wurtzite MgTe, conduction electrons
functional: HSE06 + SOC
highest power factor over relaxation time (300 K): 12 ×10¹⁰ W/(m K² s)
highest power factor over relaxation time (600 K): 41 ×10¹⁰ W/(m K² s)
highest power factor over relaxation time (900 K): 85 ×10¹⁰ W/(m K² s)

Mn<sub>2</sub>PtS<sub>6</sub> (space group #12)
functional: r2SCAN+rVV10
rms displacement at 298 K (S, a): 0.095 Å
rms displacement at 298 K (S, b): 0.082 Å
rms displacement at 298 K (S, c): 0.090 Å

Nd2Tc2O7 (space group Fd-3m), at 300 K
functional: r2SCAN
lattice thermal conductivity: 4.6 W/(m K)
isotopically pure lattice thermal conductivity: 4.6 W/(m K)
lattice thermal conductivity in 100 nm grains: 2.7 W/(m K)
lattice thermal diffusivity: 1.8 mm²/s
isochoric heat capacity: 2.51 MJ/(m³ K)
heat capacity weighted anharmonic linewidth percent of frequency: 3.2

PtAlO<sub>4</sub> (space group #109), at a temperature of 600 K
functional: r2SCAN
frequency below which heat is carried in 100 nm grains (50%): 114 cm-1
frequency below which heat is carried in 100 nm grains (90%): 256 cm-1

Ge<sub>2</sub>OF<sub>2</sub> (space group #12), free holes
functional: r2SCAN + SOC
Seebeck coefficient at 300 K (doping 1e+18 per cm³): 624 μV/K
Seebeck coefficient at 300 K (doping 1e+19 per cm³): 426 μV/K
Seebeck coefficient at 300 K (doping 1e+20 per cm³): 238 μV/K
Seebeck coefficient at 300 K (doping 1e+21 per cm³): 92 μV/K

beta-AgGaO<sub>2</sub>
functional: r2SCAN
remark: without LO-TO splitting
highest zone-center phonon frequency: 761 cm-1
experiment: AgGaO2 (3-layer polytype, R-3m): highest zone-centre phonon 674 cm⁻¹ (powder, Raman)

SrAu<sub>3</sub>In<sub>3</sub> (space group #59)
functional: PBEsol + SOC
resistivity rise at 300 K: 0.34 % per K
resistivity at 77 K: 5.6 μΩ cm
resistivity of 8nm wire along best of three axes at 300 K: 33 μΩ cm
current weighted mean free path at 300 K: 7.9 nm
Drude lifetime at 300 K: 10 fs
electronic thermal conductivity by Wiedemann Franz at 300 K: 29 W/(m K)

Zn<sub>3</sub>TeS<sub>2</sub> (space group #9), free holes
functional: HSE06 + SOC
Seebeck coefficient at 600 K (doping 1e+18 per cm³): 599 μV/K
Seebeck coefficient at 600 K (doping 1e+19 per cm³): 403 μV/K
Seebeck coefficient at 600 K (doping 1e+20 per cm³): 222 μV/K
Seebeck coefficient at 600 K (doping 1e+21 per cm³): 85 μV/K

ZrRu3C (space group Pm-3m)
functional: r2SCAN
highest mode slope: 5.1 cm-1/GPa
highest mode Gruneisen parameter: 2.77
least Gruneisen parameter of modes from 50 cm-1: 1.6
bulk modulus: 276 GPa

BaCo<sub>2</sub>Sn<sub>2</sub>O<sub>7</sub> (space group #12)
functional: r2SCAN+U
mean on site force constant (Ba): 99 N/m
mean on site force constant (Co): 171 N/m
mean on site force constant (Sn): 409 N/m
mean on site force constant (O): 178 N/m

Ba<sub>2</sub>YCu<sub>5</sub>S<sub>6</sub> (space group #12)
functional: r2SCAN + SOC
remark: The undoped crystal's own electrons and holes change the coefficient by 10 μV/K or more up to 10¹⁸ per cm³ at 900 K, and the second set's often at heavier doping and lower temperature too. Those values hang on the gap, and on giving electrons and holes the same relaxation time. r2SCAN usually makes a gap too narrow. HSE06 gives these bands a gap of 1.83 eV
undoped carriers of each sign (600 K): 3.1e+15 per cm³
undoped carriers of each sign (900 K): 2e+17 per cm³

Cu<sub>2</sub>HgSiSeS<sub>3</sub> (space group #8)
functional: r2SCAN
electronic permittivity: 8.92
ionic permittivity: 4.93
refractive index: 2.99
birefringence: 0.207
reflectance below the gap: 0.248
electronic polarisability: 27.7 Å³ per formula unit